DFT results

Within GGA-PBE, Ge3Si3N8 (P-6, no. 174) (+1% (0001) biaxial strain) is found to have an a-axis lattice constant of 7.965 angstrom, a lattice constant c of 3.003 angstrom, a theoretical density of 4.169 g/cc, an average nearest-neighbor distance ⟨d_NN⟩ of 1.784 angstrom, a distance from nitrogen to the closest atom in its first coordination shell of 1.754 angstrom and a distance from nitrogen to the furthest atom in its first coordination sphere of 1.883 angstrom.
Within rev-vdW-DF2, SrSnS3 (R3m, no. 160) is found to have an E_form of -0.93 eV/atom.
Ti4Co7Ge6 (Im-3m, no. 229) was studied in r²SCAN, where its mean atomic volume equals 12.9 Å3/atom.
ZrMoCN (P3m1, no. 156) was studied in GGA-PBEsol, where its mean atomic volume equals 11.4 Å3/atom.
Within GGA-PBEsol, Sr2ZrTiO6 (Amm2) is found to have an E_form of -3.31 eV/atom.
Pb3HfTi2O9 (P4/mmm) was studied in GGA-PBE, where its mean atomic volume equals 13.2 Å3/atom.
Within PET-OMAD-S+D3(BJ) (machine-learned potential), α-NaOH (Cmcm, no. 63) (sheared by +5.4% between the [100] and [010] axes) is found to have a total energy per atom referenced to zero strain of -1.937 meV atom⁻¹ and a shearing stress of -0.264 GPa.
Within DFT-LDA, Ta6AgAl (Pm-3, no. 200) (+0.75% (001) biaxial strain) is found to have an average DOS within approximately ±0.2 eV of the Fermi level of 1.396 states/eV per atom, a total energy per atom referenced to zero strain of 2.181 meV atom⁻¹ and an avg. in-plane stress (+ = tension) of 2.899 GPa.
Within SevenNet-0+D3(BJ) (machine-learned potential), GdAlO3 (P3m1, no. 156) is found to have an E_form of -3.03 eV/atom. Experimentally, GdAlO3 (perovskite, Pnma) has a formation enthalpy of -1785 kJ/mol (298 K).
MoSnS4 (P-6m2, no. 187) was studied in DFT-LDA, where its E_form equals -0.56 eV/atom.
FeCo9 (Amm2, no. 38) was studied in EAM (force field), where its mean atomic volume equals 11.2 Å3/atom.
LaCuOSe (P4/nmm, no. 129) was studied in GW (G₀W₀@PBE), where its calculated direct band gap equals 2.487 eV. As measured, it has a band gap of 2.8 eV (ZrCuSiAs type).
Within revPBE, HfZrRuN3 (P-3m1, no. 164) (same cell size and shape as HfZrNbN3) is found to have an average DOS within approximately ±0.4 eV of the Fermi level of 0.309 states/eV per atom.
Within r2SCAN+D4, MgAg (R-3m, no. 166) is found to have a mean atomic volume of 18.3 Å3/atom. When MgAg (Pm-3m) is measured, the volume is 16.85 Å³/atom (diffraction).
Zr3Ge3N8 (R3, no. 146) was studied in PET-OMat-S+D3(BJ) (machine-learned potential) (remark: without LO-TO splitting), where its highest-frequency Γ mode without LO–TO splitting equals 798 1/cm.
CaMgCd2Cl8 (P2/m, no. 10) (sheared by +2.25% between the [010] and [100] axes) was studied in optB88-vdW (remark: doubtful), where its harmonic mean of the directional hole effective masses equals 1.361 m₀.